4H-zinc sulfide by Stillinger-Weber (force field) → volume 19.8 Å³/atom; vs experimental value: volume 19.81 Å³/atom (4-layer polytype, diffraction)
Ni3Sn2Sb2 (space group C2/m), +1% biaxial strain in the (100) plane by optB88-vdW → calculated band gap 0.00 eV
orthorhombic SrCu2O3 (space group #65), 1.5 GPa by DFT (r2SCAN) → longest distance from Sr to its first shell of neighbours 2.616 Å, change in volume -1.621 %
monoclinic Pb7S6Se (space group #12), uniaxial strain ∥ [001]: -1% by mBJ (remark: doubtful) → hole mass (harmonic mean over directions) 0.184 m_e